Q: What does N12 give for Sr$_{3}$Sc$_{2}$O$_{5}$Se (No. 123) (remark: doubtful)?
A: The orientationally averaged effective hole mass (harmonic average) is 0.978 m0.

Task: estimate the DFT-HSE06 result for B$_{2}$NP (No. 115) (+1.5% biaxial strain in the (110) plane).
Answer: calculated minimum direct band gap 2.214 eV

Q: What does DFT (LDA) give for HP1-SiS2 (P21/c) (remark: without LO-TO splitting)?
A: The highest phonon wavenumber at q = 0 (without LO–TO splitting) is 588 cm^-1.
Measurements on SiS2 (bulk chain structure of edge-sharing tetrahedra, Ibam) find a highest zone-centre phonon of 630 cm⁻¹ (Raman).

Q: What does PET-MAD-S 1.6 (machine-learned potential) give for irarsite (IrAsS) (No. 198)?
A: The average volume per atom is 16 A^3/atom.